Simulation summary

| Compound | Space group | System | Theory | Result | expt. |
|---|---|---|---|---|---|
| ordered Ta0.2Nb0.8N | R-3m, rhombohedral | at 4.5 GPa | DFT (r2SCAN) | length of lattice vector a 3.106 Å; c 38.01 Å; volumetric mass density 9.765 g/cc; mean NN distance 2.186 Å; shortest Ta nearest-neighbour distance 2.166 Å; longest Ta–X distance (X = first-shell neighbor) 2.166 Å | - |
| Br2C4F6Te | C2/c, monoclinic | at 3 GPa | HSE06+D3 | length of lattice vector a 9.062 Å; b-axis lattice constant 10.29 Å; c 9.007 Å; volumetric mass density 3.675 g/cc; mean NN distance 1.580 Å; shortest F nearest-neighbour distance 1.305 Å | - |
| Ga2Se3 | P61, hexagonal | - | hybrid DFT (HSE06) | length of lattice vector a 6.804 Å; c 19.09 Å; volumetric mass density 4.898 g/cc; mean NN distance 2.382 Å; shortest Se nearest-neighbour distance 2.337 Å; longest Se–X distance (X = first-shell neighbor) 2.476 Å | - |
| BaH4O4P2 | Ccce, orthorhombic | +1% uniaxial strain along [001] | r2SCAN+D3(BJ) | length of lattice vector a 6.247 Å; b-axis lattice constant 14.82 Å; c 6.178 Å; volumetric mass density 3.103 g/cc; mean NN distance 1.567 Å; shortest P nearest-neighbour distance 1.403 Å | BaH4O4P2 (Ccce): a = 6.239, b = 15.584, c = 6.173 Å (296 K, diffraction, on the paper's own axes); unstrained BaH4O4P2 (phase not stated): density 2.9 g/cm³ (powder) |
| Hf3V4N7 | C2/m | - | DFT (r2SCAN) | length of lattice vector a 10.03 Å; b-axis lattice constant 3.037 Å; c 9.403 Å; volumetric mass density 9.736 g/cc; mean NN distance 2.066 Å; β (conventional cell) 93.83 deg | - |
| As2N2Nb3Ta | Cm, monoclinic | at 3 GPa | DFT (r2SCAN) | length of lattice vector a 11.35 Å; b-axis lattice constant 3.110 Å; c 6.540 Å; volumetric mass density 9.523 g/cc; mean NN distance 2.337 Å; shortest N nearest-neighbour distance 2.238 Å | - |
| Rb2LiCrI6 | P-3m1 | -2.25% biaxial strain in the (0001) plane | DFT-PBEsol | length of lattice vector a 7.702 Å; c 6.917 Å; volumetric mass density 4.632 g/cc; mean NN distance 2.944 Å; shortest Li nearest-neighbour distance 2.880 Å; longest Li–X distance (X = first-shell neighbor) 2.880 Å | - |
| Cd5Hg2STe6 | Cm, monoclinic | +1.2% biaxial strain in the (001) plane | hybrid DFT (HSE06) | length of lattice vector a 15.35 Å; b-axis lattice constant 4.635 Å; c 13.48 Å; volumetric mass density 6.121 g/cc; mean NN distance 2.769 Å; shortest Te nearest-neighbour distance 2.831 Å | - |
| CaFeO6Te | P312, trigonal | spins parallel | DFT-PBEsol | length of lattice vector a 5.027 Å; c 5.046 Å; volumetric mass density 4.803 g/cc; mean NN distance 1.939 Å | - |
| GaMg2NiO6 | R3, rhombohedral | - | DFT (r2SCAN) | length of lattice vector a 5.019 Å; c 13.12 Å; volumetric mass density 4.751 g/cc; mean NN distance 1.906 Å; shortest O nearest-neighbour distance 1.860 Å; longest O–X distance (X = first-shell neighbor) 2.112 Å | - |
| AuPdSb2 | P-3m1, trigonal | at 1 GPa | DFT (r2SCAN) | length of lattice vector a 4.272 Å; c 5.566 Å; volumetric mass density 10.32 g/cc; mean NN distance 2.768 Å; shortest Sb nearest-neighbour distance 2.762 Å; longest Sb–X distance (X = first-shell neighbor) 2.907 Å | - |
| C3H9ISn | P21/m | - | r2SCAN+D3(BJ) | length of lattice vector a 6.655 Å; volumetric mass density 2.549 g/cc; mean NN distance 1.285 Å; β (conventional cell) 93.81 deg; shortest I nearest-neighbour distance 2.789 Å | - |
| La2PdAs2 | P63/mmc | at 0.5 GPa | DFT (r2SCAN) | length of lattice vector a 4.392 Å; c 15.11 Å; volumetric mass density 7.026 g/cc; mean NN distance 2.874 Å; shortest Pd nearest-neighbour distance 2.536 Å; longest Pd–X distance (X = first-shell neighbor) 2.536 Å | - |
| Cd3PbS2Se2 | P1, triclinic | Cm order with 64% unlike pairs | DFT-PBEsol | length of lattice vector a 4.277 Å; b-axis lattice constant 7.044 Å; c 7.857 Å; volumetric mass density 5.888 g/cc; mean NN distance 2.573 Å | - |
| CoRh3Cu4Al8 | Imm2 | -0.75% biaxial strain in the (001) plane | DFT (r2SCAN) | length of lattice vector a 5.014 Å; b-axis lattice constant 7.956 Å; c 10.25 Å; volumetric mass density 6.801 g/cc; mean NN distance 2.504 Å; shortest Cu nearest-neighbour distance 2.496 Å | - |
| ReS4Ti | P-3m1, trigonal | at 1 GPa | rev-vdW-DF2 | length of lattice vector a 3.280 Å; c 23.24 Å; volumetric mass density 5.557 g/cc; mean NN distance 2.408 Å; shortest Ti nearest-neighbour distance 2.409 Å; longest Ti–X distance (X = first-shell neighbor) 2.437 Å | - |
| UCu4Al8 | I4/mmm | - | DFT-PBEsol | length of lattice vector a 8.742 Å; c 5.063 Å; volumetric mass density 6.078 g/cc; mean NN distance 2.612 Å | a = 8.763, c = 5.104 Å (CeMn4Al8 type), density 6 g/cm³ (CeMn4Al8 type, X-ray) |
| Al4Ni2PtTi | R3m, rhombohedral | - | DFT (r2SCAN) | length of lattice vector a 4.167 Å; c 21.77 Å; volumetric mass density 7.128 g/cc; mean NN distance 2.488 Å | - |
| Co4SnU | F-43m, cubic | +1% uniaxial strain along [111] | DFT (r2SCAN) | length of lattice vector a 6.896 Å; volumetric mass density 12.00 g/cc; mean NN distance 2.546 Å; shortest Co nearest-neighbour distance 2.390 Å; longest Co–X distance (X = first-shell neighbor) 2.488 Å; mean ε_trans -0.330 % | - |
| InS | Pnnm, orthorhombic | +0.5% uniaxial strain along [001] | hybrid DFT (HSE06) | length of lattice vector a 4.876 Å; b-axis lattice constant 10.55 Å; c 3.974 Å; volumetric mass density 4.771 g/cc; mean NN distance 2.515 Å; shortest In nearest-neighbour distance 2.515 Å | InS (orthorhombic, Pnnm): a = 4.451, b = 10.65, c = 3.946 Å (single crystal, 275 K, single-crystal X-ray diffraction, on the paper's own axes); unstrained InS (Pnnm): density 5.18 g/cm³ |
| FeIS2 | C2/m, monoclinic | +3% biaxial strain in the (001) plane | DFT-PBEsol | length of lattice vector a 6.194 Å; b-axis lattice constant 3.581 Å; c 7.584 Å; volumetric mass density 5.067 g/cc; mean NN distance 2.383 Å; shortest Fe nearest-neighbour distance 2.294 Å | - |
| Cd3Se4Sn | I4/mmm, tetragonal | -1% biaxial strain in the (001) plane | DFT (r2SCAN) | length of lattice vector a 5.724 Å; c 11.55 Å; volumetric mass density 6.771 g/cc; mean NN distance 2.847 Å; shortest Cd nearest-neighbour distance 2.821 Å; longest Cd–X distance (X = first-shell neighbor) 2.888 Å | - |
| In4NPBi2 | P3m1 | at 4 GPa | DFT-PBEsol | length of lattice vector a 3.442 Å; c 18.32 Å; volumetric mass density 8.150 g/cc; mean NN distance 2.553 Å; shortest In nearest-neighbour distance 2.121 Å; longest In–X distance (X = first-shell neighbor) 3.442 Å | - |
| Co3Ir3TaW | Amm2, orthorhombic | at 20 GPa | DFT (r2SCAN) | length of lattice vector a 4.236 Å; b-axis lattice constant 5.299 Å; c 9.017 Å; volumetric mass density 18.35 g/cc; mean NN distance 2.545 Å; shortest W nearest-neighbour distance 2.515 Å | - |
| Al6SSe5 | P3m1, trigonal | at 1.5 GPa | HSE06+D3 | length of lattice vector a 3.672 Å; c 23.98 Å; volumetric mass density 3.491 g/cc; mean NN distance 2.404 Å; shortest Al nearest-neighbour distance 2.334 Å; longest Al–X distance (X = first-shell neighbor) 2.558 Å | - |
| Cu2Fe4Ti5Zr | I4/mmm, tetragonal | - | DFT (r2SCAN) | length of lattice vector a 4.229 Å; c 18.45 Å; volumetric mass density 6.853 g/cc; mean NN distance 2.576 Å | - |
| S2Se2Te2Zr3 | P-3m1, trigonal | +1% biaxial strain in the (0001) plane | r2SCAN+D3(BJ) | length of lattice vector a 3.846 Å; c 18.76 Å; volumetric mass density 5.189 g/cc; mean NN distance 2.687 Å; shortest S nearest-neighbour distance 2.560 Å; longest S–X distance (X = first-shell neighbor) 2.560 Å | - |
| TaCoSi | Pnma | - | DFT (r2SCAN) | length of lattice vector a 6.184 Å; b-axis lattice constant 3.631 Å; c 6.976 Å; volumetric mass density 11.36 g/cc; mean NN distance 2.384 Å | - |
| Cl2HNa | Pnnm, orthorhombic | - | hybrid DFT (HSE06) | length of lattice vector a 5.881 Å; b-axis lattice constant 6.947 Å; volumetric mass density 1.834 g/cc; mean NN distance 1.871 Å; shortest Cl nearest-neighbour distance 1.549 Å; longest Cl–X distance (X = first-shell neighbor) 1.549 Å | - |
| N2O2S3 | C2/c, monoclinic | - | rev-vdW-DF2 | length of lattice vector a 16.22 Å; b-axis lattice constant 4.465 Å; c 6.569 Å; volumetric mass density 2.203 g/cc; mean NN distance 1.524 Å; β (conventional cell) 98.31 deg | a = 16.329, b = 4.518 Å (X-ray structure determination, on the paper's own axes) |
| NaBaHgBi | F-43m | +0.5% biaxial strain in the (111) plane | hybrid DFT (HSE06) | length of lattice vector a 8.168 Å; volumetric mass density 6.948 g/cc; mean NN distance 3.503 Å; shortest Ba nearest-neighbour distance 3.530 Å; longest Ba–X distance (X = first-shell neighbor) 3.539 Å; strain perpendicular to the (111) plane -0.479 % | - |
| CSe2 | P42/mnm, tetragonal | - | r2SCAN+rVV10 | length of lattice vector a 5.543 Å; c 5.845 Å; volumetric mass density 3.143 g/cc; mean NN distance 1.691 Å; shortest Se nearest-neighbour distance 1.691 Å; longest Se–X distance (X = first-shell neighbor) 1.691 Å | - |